Calculated properties

HgPt₅P in P4/mmm, #123, +1.2% biaxial strain in the (001) plane
functional: GGA-PBE
density of states N(E) averaged over approximately E_F ± 0.2 eV: 0.527 states/eV per atom
strain energy per atom: 4.787 meV per atom
mean biaxial stress (tension positive): 3.528 GPa

Ag₃LaSi₂ in P6/mmm, #191, on the lattice of LaRu3Si2
functional: GGA-PBE
remark: doubtful
density of states N(E) averaged over approximately E_F ± 0.2 eV: 0.294 states/eV per atom

NiFeB in Ima2, #46
functional: GGA-PBEsol
cell parameter a: 4.196 angstrom
b lattice parameter: 5.002 angstrom
unit cell dimension c: 4.972 angstrom
mass per unit volume: 7.979 g/cm^3
average nearest-neighbor distance ⟨d_NN⟩: 2.117 angstrom
shortest B–X distance (X in the first shell): 2.098 angstrom

MoHfN₂ in P-6m2, #187, +1% biaxial strain in the (0001) plane
functional: GGA-PBEsol
out-of-plane strain normal to (0001): -0.844 %

Heusler Ni₂MnGe, at 7.5 GPa
functional: SCAN
net magnetic moment μ: 1.1 μB/atom

CdCl₂ (cadmium(II) chloride) in P-4m2, #115
functional: PBE+D3(BJ)
total (electronic + ionic) dielectric constant: 8

YAgO₂ in P6₃/mmc, #194, -1% biaxial strain in the (11-20) plane
functional: GGA-PBEsol
strain energy per atom: 2.665 meV per atom
mean biaxial stress (tension positive): -2.507 GPa

zircon-type ZrSiO₄
functional: GGA-PBE
calculated VBM–CBM gap: 4.8 eV
measured: band gap = 6.5 eV (body-centred tetragonal, approximate experimental value)

Cu3Au-type PtNi₃
functional: GGA-PBEsol
mass per unit volume: 13.21 g/cm^3
average nearest-neighbor distance ⟨d_NN⟩: 2.546 angstrom
cell parameter a: 3.600 angstrom
mean distance between the nickel site and the 12 closest atoms: 2.546 angstrom
measured: a = 3.646 Å (295 K)

InN (indium(III) nitride)
functional: GGA-PBEsol
remark: doubtful
stiffness matrix element C44: 46.72 GPa
ν (Hill average): 0.327
empirically predicted hardness H_V: 7.973 GPa
aggregate compressional wave velocity V_P: 5.455 km s⁻¹
transverse sound velocity v_t of the polycrystalline aggregate: 2.766 km s⁻¹
Debye temperature derived from elastic moduli: 370.2 K
measured: Vickers hardness = 11.2 GPa, Debye temperature = 660 K (298 K); InN (P63mc): C44 = 55 GPa (film, grazing-incidence inelastic x-ray scattering)

wurtzite boron nitride, +1.2% biaxial strain in the (0001) plane
functional: PBE+D4
strain energy per atom: 5.343 meV per atom
mean biaxial stress (tension positive): 12.30 GPa

PbSnSe₂ in R-3m, #166
functional: GGA-PBEsol
cell parameter a: 4.260 angstrom
unit cell dimension c: 20.89 angstrom
mass per unit volume: 7.343 g/cm^3
average nearest-neighbor distance ⟨d_NN⟩: 2.997 angstrom
shortest Sn–X distance (X in the first shell): 2.980 angstrom
distance from tin to the furthest atom in its first coordination sphere: 2.980 angstrom

AsSbSeTe₂ in R3m, #160
functional: SevenNet-l3i5 (machine-learned potential)
remark: doubtful: it includes the strain energy of another functional's geometry
ΔE_f: -0.1 eV/atom

4H-silicon carbide, -0.8% uniaxial strain along [0001]
functional: GGA-PBEsol
average Poisson strain: 0.078 %

HfO2 in P42/nmc
functional: GGA-PBEsol
lowest optical phonon frequency at Γ (imaginary shown as negative): 104.5 cm⁻¹

ZnSnO2 in P4mm
functional: r2SCAN+rVV10
ΔE_f: -1.3 eV/atom

Co₈Si₃Ge in Pm, #6, -1% uniaxial strain along [010]
functional: GGA-PBEsol
spin polarization P close to the Fermi level: -5.80 %
max. atomic spin moment m_s: 0.309 μB
strain energy per atom: 1.039 meV per atom
σ (uniaxial, tension positive): -2.960 GPa

Sr2HfNbO6 in P4/mmm
functional: DFT-LDA
ΔE_f: -3.6 eV/atom

B2 GaNi
functional: PBE+rVV10L
density of states N(E) averaged over approximately E_F ± 0.2 eV: 0.443 states/eV per atom
average Fermi velocity: 6.846 10⁵ m/s

GaInPSb in R3m, #160
functional: PBE+D3(BJ)
ΔE_f: -0.2 eV/atom

ZnNi₂Zr₂Ge in Amm2, #38
functional: GGA-PBEsol
density of states N(E) averaged over approximately E_F ± 0.4 eV: 1.024 states/eV per atom
max. atomic spin moment m_s: 0.000 μB

hcp cobalt in P6₃/mmc, #194
functional: GGA-PBEsol
remark: without LO-TO splitting
maximum zone-center phonon frequency (no LO-TO splitting): 267 cm⁻¹

SnZrCo₂H₆ in Amm2, #38, +0.8% biaxial strain in the (001) plane
functional: GGA-PBEsol
distance from hydrogen to the furthest atom in its first coordination sphere: 1.742 angstrom
out-of-plane strain normal to (001): -0.769 %

Zr₂Pb₃S₇ in I4/mmm, #139
functional: GGA-PBEsol
cell parameter a: 4.944 angstrom
unit cell dimension c: 24.03 angstrom
mass per unit volume: 5.814 g/cm^3
average nearest-neighbor distance ⟨d_NN⟩: 2.599 angstrom

InSc₃N₄ in Pm-3m, #221
functional: B3LYP
calculated minimum direct energy gap: 2.239 eV

MoRuN₂ in R-3m, #166
functional: GGA-PBEsol
density of states N(E) averaged over approximately E_F ± 0.2 eV: 0.722 states/eV per atom
average Fermi velocity: 4.554 10⁵ m/s

phenacite-type germanium(IV) nitride, +3% biaxial strain in the (0001) plane, other dimensions held
functional: HSE06@PBE
calculated minimum direct energy gap: 2.379 eV

wurtzite aluminium phosphide in P6₃mc, #186, -3.6% biaxial strain in the (11-20) plane
functional: MACE-MPA-0+D3(BJ) (machine-learned potential)
remark: without LO-TO splitting
maximum zone-center phonon frequency (no LO-TO splitting): 445 cm⁻¹

Cs2ZrI6 in Fm-3m
functional: GGA-PBE
ΔE_f: -1.5 eV/atom

MoWSe₄, 2D sheet, +2% biaxial strain in its plane
functional: DFT-LDA
ionization energy: 5.4 eV

NiPdGe₂ in Pmn2₁, #31
functional: vdW-DF
ΔE_f: -0.2 eV/atom

Al₂B₂N₃Sb in P-6m2, #187
functional: HSE
calculated VBM–CBM gap: 0.0 eV